rock-salt SrS in Fm-3m by LAK → atomic volume 28.1 Å³ per atom [experiment: volume 27.14 Å³/atom (diffraction)]
orthorhombic OsB2 in Pmmn by B3LYP → atomic volume 9.3 Å³ per atom [experiment: volume 9.14 Å³/atom (diffraction)]
TiBe12 in I4/mmm by OFR2 → atomic volume 8.6 Å³ per atom
double perovskite Cs₂TlAgBr₆ by LDA → atomic volume 31.7 Å³ per atom